First-principles data

[r2SCAN+D4] C₁₄H₁₀N₂ (No. 14), under 2 GPa pressure: atomic volume = 8.1 Å³/atom; vs observed: C14H10N2 (P21/c) at ambient pressure: volume = 9.51 Å³/atom (296 K, diffraction)
[PBEsol] Ti₅ZrS₈ (No. 65), uniaxially strained by +3% along [001]: atomic volume = 16.7 Å³/atom
[HSE06] Al₄AgPt₂Cu (No. 47): atomic volume = 14.6 Å³/atom
[r2SCAN+rVV10] tin telluride (No. 62), biaxial ε_∥ = +1.6%, (100) plane: atomic volume = 33.2 Å³/atom; vs observed: unstrained SnTe (Fm-3m): volume = 31.45 Å³/atom (diffraction)
[r²SCAN] Ga₂MgTe₄ (No. 40): atomic volume = 32.7 Å³/atom
[HSE06] SnAlNb₆ (No. 200): atomic volume = 17.7 Å³/atom
[PBEsol] Ni₂Pt₅ (No. 139): atomic volume = 13.8 Å³/atom
[r2SCAN+D3(BJ)-ATM] diniobium carbide (No. 164): atomic volume = 14.0 Å³/atom
[MACE-MPA-0 (machine-learned potential)] Al6O (R-3m): atomic volume = 21.7 Å³/atom
[SevenNet-0 (machine-learned potential)] GaSc₃Mg₂O₈ (No. 166): atomic volume = 11.9 Å³/atom
[r²SCAN] CrB-type YGe: atomic volume = 22.7 Å³/atom
[r²SCAN] HgCu₂SiS₂TeSe (No. 1), biaxial ε_∥ = -1.5%, (001) plane: atomic volume = 21.9 Å³/atom
[TM] Pd2NiSn (P4/mmm): atomic volume = 14.8 Å³/atom
[r²SCAN] Sn₂Ag₃Ni₃ (No. 99), biaxial ε_∥ = -3.6%, (001) plane: atomic volume = 15.5 Å³/atom
[PBEsol] Cd₃Ru₂Y (No. 191), under 20 GPa pressure: atomic volume = 17.1 Å³/atom
[MACE-MPA-0 (machine-learned potential)] AlFe₁₄Mn (No. 65), uniaxially strained by +1.5% along [001]: atomic volume = 11.9 Å³/atom
[r²SCAN] K2VCl3F (Immm), spins alternating (001) planes: atomic volume = 23.4 Å³/atom
[HSE06+D3] C₈H₁₂O₄ (No. 2): atomic volume = 8.0 Å³/atom; vs observed: volume = 8.83 Å³/atom (296 K, diffraction)
[r²SCAN] Cr₃WTa₄N₄ (No. 38): atomic volume = 11.4 Å³/atom
[HSE06+D3] Ga₄S₄TeSe (No. 8): atomic volume = 23.6 Å³/atom
[PET-MAD-S 1.6 (machine-learned potential)] Hg₂CdS₂Se (No. 36), under 3 GPa pressure: atomic volume = 25.7 Å³/atom
[MACE-MPA-0+D3(BJ) (machine-learned potential)] Zn₃Mg₄O₇ (No. 166), biaxial ε_∥ = -1%, (0001) plane: atomic volume = 9.5 Å³/atom
[PET-OMat-S (machine-learned potential)] Zn₄Cu₂Sc₈MgLi (No. 10): atomic volume = 19.1 Å³/atom
[r²SCAN] Sc₂YO₃ (No. 164): atomic volume = 12.0 Å³/atom
[r²SCAN] Cd2Hg3S2Te3 (Imm2), at 3 GPa: atomic volume = 24.3 Å³/atom
[r2SCAN+rVV10] Pt₂W₂Se₅Te₃ (No. 156): atomic volume = 23.5 Å³/atom
[HSE06] strontium nickelate (No. 186), biaxial ε_∥ = -0.75%, (112̄0) plane: atomic volume = 11.9 Å³/atom
[PBEsol] ScNaAs₂O₇ (No. 5), biaxial ε_∥ = -1%, (001) plane: atomic volume = 13.1 Å³/atom
[r2SCAN+D3(BJ)] TeAsI (No. 11), biaxial ε_∥ = +2.4%, (100) plane: atomic volume = 33.6 Å³/atom
[GAM] Pb4HgSe5 (I4/mmm): atomic volume = 31.8 Å³/atom
[PBEsol] Sr2PtI (P21/m): atomic volume = 31.6 Å³/atom
[MACE-MPA-0 (machine-learned potential)] In₂Ba (No. 74): atomic volume = 33.0 Å³/atom